{"compound": "BeP₂O₄F₄", "space_group": "C2, No. 5", "method": "DFT-HSE06", "calculated smallest valence-to-conduction band separation at the same k-point [eV]": 8.35}
{"compound": "K3BP2", "space_group": "C2/c", "method": "DFT-r2SCAN", "formation energy per atom [eV/atom]": -0.55}
{"compound": "Al₇Be₂C", "space_group": "P-3m1, No. 164", "method": "DFT-r2SCAN", "hyperbolic window width ΔE [eV]": 0.00, "CIE 1976 a,b chroma": 4, "CIELAB lightness": 91, "a* (CIE 1976 L*a*b*)": -2, "colour coordinate b*": -3, "minimum plasma energy over polarizations [eV]": 8.94}
{"compound": "germanium(IV) bromide (GeBr₄)", "space_group": "I-43m, No. 217", "method": "r2SCAN+rVV10", "principal component of the electric field gradient at the bromine nucleus [10²¹ V/m²]": 58.77, "Br quadrupolar asymmetry parameter ηQ": 0.00, "bromine-79 nuclear quadrupole resonance (NQR) frequency [MHz]": 219.33, "⁷⁹Br nuclear quadrupole coupling constant [MHz]": 438.65}
{"compound": "Li₆SiO₄Cl₂", "space_group": "F-43m, No. 216", "method": "r2SCAN+rVV10", "total magnetic moment per atom [Bohr magnetons per atom]": 0.00}
{"compound": "KTlTe3", "space_group": "Imm2", "method": "DFT-r2SCAN", "formation energy per atom [eV/atom]": -0.54}
{"compound": "GaCsTe₂", "space_group": "I4/mcm, No. 140", "method": "r2SCAN+rVV10", "average volume per atom [Å³ per atom]": 36.5, "lab value": "GaCsTe2 (C2/c): volume = 38.40 Å³/atom (diffraction)"}
{"compound": "VLi₅O₂F₄", "space_group": "P-3m1, No. 164", "method": "r2SCAN+U", "density ρ [g/cm³]": 3.21, "E_hull (compound itself excluded from the hull) [meV per atom]": 4}
{"compound": "BiNi₂Lu₂", "space_group": "Cmmm, No. 65", "method": "DFT-r2SCAN", "total magnetic moment per atom [Bohr magnetons per atom]": 0.00}
{"compound": "Be₁₃Zr", "space_group": "Fm-3c, No. 226", "method": "DFT-r2SCAN", "average volume per atom [Å³ per atom]": 8.9}
{"compound": "B19 CdMg", "method": "DFT-r2SCAN", "formation energy per atom [eV/atom]": -0.10, "lab value": "formation enthalpy = -16.7 kJ/mol for CdMg (298 K)"}
{"compound": "MnLiP", "space_group": "P4/nmm, No. 129", "method": "r2SCAN+rVV10", "average volume per atom [Å³ per atom]": 16.1}
{"compound": "RbOs2O8Br", "space_group": "P63/mmc", "method": "r2SCAN+rVV10", "average volume per atom [Å³ per atom]": 22.1}
{"compound": "AlGaIn₂O₆", "space_group": "Cm, No. 8", "method": "DFT-r2SCAN", "total magnetic moment per atom [Bohr magnetons per atom]": 0.00}
{"compound": "Li2ZnTiO4", "space_group": "I-4", "system": "temperature: 300", "method": "Boltzmann equation in PET-MAD, on a structure that the potential relaxed and DFT didn't", "κC/(κP + κC) at 300 K (phonon BTE, ML potential) [%]": 1, "four-phonon scattering fraction for heat-carrying phonons at 300 K (BTE, MLIP) [%]": 6, "mean free path above which phonons carry half of the heat at 300 K (Boltzmann transport, machine-learned potential) [nm]": 43.9}
{"compound": "SnHgLi₂Se₄", "space_group": "I-42m, No. 121", "method": "DFT-HSE06", "calculated energy band gap [eV]": 1.77, "lab value": "SnHgLi2Se4 (Pmn21): band gap = 1.93 eV (single crystal)"}